{"formula": "Ga2AlP2N", "sg": "P3m1", "xc": "PBE", "E_f [eV per atom]": -0.39}
{"formula": "Ba2ZrSnO6", "sg": "P4/mmm", "xc": "PBE", "min. optical phonon freq. at Γ (imag. as negative) [cm^-1]": 82.45, "mean high-frequency relative permittivity": 4.696}
{"formula": "ordered Mg0.5Zn0.5Se", "sg": "P3m1", "case": "ordering with P3m1 symmetry, 12% of pairs unlike", "xc": "HSE06", "computed band-gap energy [eV]": 2.54}
{"formula": "PbBi", "sg": "P-6m2", "xc": "PBE", "remark": "doubtful", "ΔE (vs. P4/mmm phase) [meV atom⁻¹]": 6.03}
{"formula": "Ta3NbO10", "sg": "Pm", "xc": "PBE", "V/N [Å³ per atom]": 14.2}
{"formula": "CuGaO2", "sg": "P3m1", "xc": "PBEsol", "D(E) averaged from about 0.2 eV below to about 0.2 eV above EF [states/eV per atom]": 0.412, "average Fermi velocity [10⁵ m/s]": 1.352, "spin polarisation near the Fermi level [%]": -15.71, "maximum atom-resolved spin moment [μB]": 0.090}
{"formula": "BaAg2TiSe4", "sg": "I222", "xc": "PBEsol", "E_f [eV per atom]": -0.92}
{"formula": "BaSrTi2O6", "sg": "Cm", "observed": "Ba0.5Sr0.5TiO3 (alloy, Pm-3m): static permittivity 1077 (RLC bridge at 1 kHz)", "xc": "r2SCAN", "static k value": 68.9}
{"formula": "AuAsS", "sg": "Pnma", "xc": "MACE-MPA-0 (machine-learned potential)", "remark": "doubtful: it relaxed to a cell whose proportions differ from the given one's by over 8%", "V/N [Å³ per atom]": 24.3}
{"formula": "LaCrGe3", "sg": "P6_3/mmc", "case": "ferromagnetic configuration", "observed": "LaCrGe3 (hexagonal BaNiO3-type, P63/mmc): ordered moment 1.22 μB (for Cr, neutron diffraction)", "xc": "LDA (VWN)", "D(E) averaged from about 0.4 eV below to about 0.4 eV above EF [states/eV per atom]": 0.473, "spin polarisation near the Fermi level [%]": -5.22, "maximum atom-resolved spin moment [μB]": 1.379}
{"formula": "HfZr2TiO8", "sg": "P-42m", "case": "+0.75% strain applied along the [001] axis", "xc": "PBEsol", "unit-cell edge length a [angstrom]": 5.036, "cell parameter along the c axis [angstrom]": 5.072, "D_calc [g/cc]": 6.930, "mean nearest-neighbour distance [angstrom]": 1.995, "shortest Zr–neighbor distance in the first coordination shell [angstrom]": 2.093, "maximum first-shell Zr–neighbour separation r_max [angstrom]": 2.325}
{"formula": "VPt2Se6", "sg": "C2/m", "case": "(001)-plane biaxial strain: -4.5%", "xc": "r²SCAN+rVV10", "net magnetic moment μ [μ_B/atom]": 0.15}
{"formula": "GaSe", "sg": "P6_3/mmc", "case": "initial structure: wurtzite", "observed": "GaSe (hexagonal, P63/mmc): density 5.03 g/cm³", "xc": "PBE+D3(BJ)", "D_calc [g/cc]": 5.013, "mean nearest-neighbour distance [angstrom]": 2.655, "unit-cell edge length a [angstrom]": 4.598, "cell parameter along the c axis [angstrom]": 5.380, "minimum distance from Ga to any other atom [angstrom]": 2.655}
{"formula": "GaB5N3P3", "sg": "Amm2", "xc": "r²SCAN+D3(BJ)", "D_calc [g/cc]": 2.421, "mean nearest-neighbour distance [angstrom]": 1.619, "unit-cell edge length a [angstrom]": 6.298, "lattice parameter b [angstrom]": 2.543, "cell parameter along the c axis [angstrom]": 22.16, "average distance from the Ga site to its first coordination shell [angstrom]": 2.009}
{"formula": "Sc2InPAs2", "sg": "P-6m2", "xc": "PBEsol", "E_f [eV per atom]": -0.51}
{"formula": "AgBiCl4", "case": "sheet, +4% uniaxial strain along a shortest lattice vector", "xc": "PBEsol", "strain energy Es [meV atom⁻¹]": 5.144, "uniaxial stress (tension positive) [N/m]": 0.919}